{"compound": "Mg₂Cd", "space_group": "C2/c", "method": "HISS", "calculated band gap [eV]": 0.00}
{"compound": "Ba2IrZnN", "space_group": "P4/mmm", "system": "-1% uniaxial strain along [110]", "method": "HSE06", "calculated band gap [eV]": 0.00}
{"compound": "Hg₃SeTe₂", "space_group": "I-4m2", "system": "uniaxial ε_[100] = -2.25%, ε⊥ = 0", "method": "HSE06", "calculated band gap [eV]": 0.00}
{"compound": "GaAl4N5", "space_group": "Immm", "method": "evGW0@r2SCAN", "calculated band gap [eV]": 4.99}
{"compound": "Ca₃ZnAl₃Ge₂", "space_group": "P-62m", "method": "HSE06", "calculated band gap [eV]": 0.00}
{"compound": "CdMgSTe", "space_group": "Pmm2", "system": "-2.25% biaxial strain in the (100) plane", "method": "HSE06", "calculated band gap [eV]": 1.73}
{"compound": "Cs₂PdBr₃Cl", "space_group": "Amm2", "method": "TPSS", "calculated band gap [eV]": 1.65}
{"compound": "Be2Hg2STe3", "space_group": "Pmm2", "system": "-1% biaxial strain in the (001) plane", "method": "GW (G0W0@PBE)", "calculated band gap [eV]": 0.61}
{"compound": "vacancy-ordered double perovskite Rb2TeBr6", "space_group": "Fm-3m", "system": "on the lattice of Cs2TeBr6", "method": "HSE06@PBE", "calculated band gap [eV]": 2.71, "experimental value": "unstrained Rb2TeBr6 (Fm-3m): optical gap = 2.07 eV (powder, UV-visible absorption edge)"}
{"compound": "YAlSn", "space_group": "P-6m2", "system": "at the lattice parameters of LaAlSn", "method": "HSE06", "calculated band gap [eV]": 0.00}
{"compound": "MgBeGe2P4", "space_group": "I-4", "system": "+2% biaxial strain in the (110) plane", "method": "LDA", "calculated band gap [eV]": 0.85}
{"compound": "Pb₄HgSe₃Te₂", "space_group": "R3m", "method": "DD-r2SCANH", "remark": "doubtful: the cells may differ in a second way, such as a distortion that only some of them made, so their differences needn't come from the stated change", "calculated band gap [eV]": 0.93}